## tetragonal Rb2CsScF6 (I4/m), +1.2% biaxial strain parallel to (110)
LDA results
mean electron effective mass: 0.49 electron masses

## orthorhombic In2AlAs2Sb (Imm2)
r²SCAN results
mean electron effective mass: 0.05 electron masses

## orthorhombic GaAl4As5 (Imm2)
LDA results
remark: doubtful
mean electron effective mass: 0.31 electron masses

## rhombohedral Ga2SeS (R3m)
LDA results
remark: doubtful
mean electron effective mass: 0.35 electron masses

## Ca2NF (P-3m1)
PBE+D3(BJ) results
mean electron effective mass: 0.37 electron masses

## LaLuGeI2, freestanding sheet
GGA-PBEsol results
remark: doubtful: the gap is so narrow that the bands may be inverted
mean electron effective mass: 0.20 electron masses

## rhombohedral Ba2LaSbO6 (R-3), +2% (0001) biaxial strain, out-of-plane dimension fixed
GGA-PBE results
remark: doubtful
mean electron effective mass: 0.52 electron masses

## KAlSnO4 (P31c)
rSCAN results
mean electron effective mass: 0.47 electron masses

## β-bismuth monoiodide
LDA results
mean electron effective mass: 0.13 electron masses
experiment: electron mass 0.15 m_e (2.6e+18 carriers per cm³, in the basal plane, Shubnikov-de Haas cyclotron mass)

## cubic Al2PAs (F-43m)
GGA-PBEsol results
mean electron effective mass: 0.31 electron masses

## BaSrTi2O6 (P4/mmm), -1% biaxial strain in the (110) plane
GGA-PBEsol results
mean electron effective mass: 0.55 electron masses

## cubic AlB3As4 (P-43m), -1.5% biaxial strain parallel to (001)
LDA results
mean electron effective mass: 0.32 electron masses

## trigonal Mo2Se3Te (P3m1), [11-20] axis strained uniaxially by -0.5%
PBE+D3(BJ) results
remark: doubtful
mean electron effective mass: 0.54 electron masses

## BCT-zinc oxide, +1% biaxial strain parallel to (001)
vdW-DF-cx results
mean electron effective mass: 0.17 electron masses
experiment: unstrained ZnO (wurtzite, P63mc): electron mass 0.24 m_e

## cubic Si5Ge3 (P-43m), -2.4% biaxial strain parallel to (111)
revPBE results
mean electron effective mass: 0.32 electron masses

## triclinic Si2As3PO14 (P1), +1% biaxial strain parallel to (001)
RPBE results
mean electron effective mass: 0.49 electron masses

## monoclinic Cd6Se5Te (Cm)
LDA results
remark: doubtful: the gap is so narrow that the bands may be inverted
mean electron effective mass: 0.04 electron masses

## hexagonal silicon carbide (P-6m2)
r²SCAN+rVV10 results
mean electron effective mass: 0.42 electron masses
experiment: SiC (α, wurtzite, P63mc): electron mass 0.6 m_e

## tetragonal CdSn3O4 (P4mm)
rev-vdW-DF2 results
mean electron effective mass: 0.95 electron masses

## monoclinic Cs2AlGaS4 (C2), +2.4% (001) biaxial strain, out-of-plane dimension fixed
MS2 results
mean electron effective mass: 0.42 electron masses

## orthorhombic tridymite (silica) (C222_1)
r²SCAN results
mean electron effective mass: 0.55 electron masses
experiment: SiO2 (amorphous): electron mass 0.5 m_e (film, tunnelling effective mass, thermally grown thin oxide, Fowler-Nordheim tunnelling)

## rhombohedral Ti2Pt2GeSi (R3m), -1% biaxial strain parallel to (11-20)
GGA-PBEsol results
remark: doubtful
mean electron effective mass: 0.53 electron masses

## monoclinic MgCdZn6O8 (Cm), +0.5% biaxial strain parallel to (001)
LDA results
mean electron effective mass: 0.16 electron masses

## tetragonal zirconium germanate (P-4m2)
SCAN results
mean electron effective mass: 0.28 electron masses